Computed values

Calculations on Ti4AuAsC2 (P-6m2) with r2SCAN yield a volume of 13.6 Å³ per atom.
With HSE06+D3, we obtain for C4OS5 (Pc) (at a pressure of 2 GPa) a volume of 16.6 Å³ per atom. In the lab, C4OS5 (Pc) at ambient pressure shows a volume of 18.66 Å³/atom (294 K, diffraction).
Calculations on RuZn4Cd2 (I4/mmm) with HSE06 yield a volume of 17.2 Å³ per atom.
With SOGGA, we obtain for Ni3CuAl6 (P3m1) a volume of 13.7 Å³ per atom.